## In2AlSb3 (Cm, no. 8), ordered Cm structure with 39% unlike-atom pairs
PET-OMat-S (machine-learned potential) results
atomic volume: 34.3 Å³ per atom

## SnSi2 (I-4m2, no. 119), +1.6% (110) biaxial strain
r2SCAN results
atomic volume: 25.1 Å³ per atom

## RbKHgO2 (I4mm, no. 107)
PET-OMAD-S+D3(BJ) (machine-learned potential) results
atomic volume: 21.4 Å³ per atom

## Y3Sc2In3N8 (Cm, no. 8), +1% (010) biaxial strain
PET-OMAD-S (machine-learned potential) results
atomic volume: 13.0 Å³ per atom

## ZnGeO3 (zinc metagermanate) (C2/c, no. 15)
rigid-ion Morse (force field) results
atomic volume: 13.3 Å³ per atom

## BAs (boron monoarsenide) (P63/mmc, no. 194)
PET-OMAD-S (machine-learned potential) results
atomic volume: 12.4 Å³ per atom
measured: BAs (F-43m): volume 13.63 Å³/atom (diffraction)

## B2AlN3 (Imm2, no. 44)
PBEsol results
atomic volume: 7.2 Å³ per atom

## HfSnO4 (Cmmm, no. 65), -0.8% (100) biaxial strain
AM05 results
atomic volume: 12.4 Å³ per atom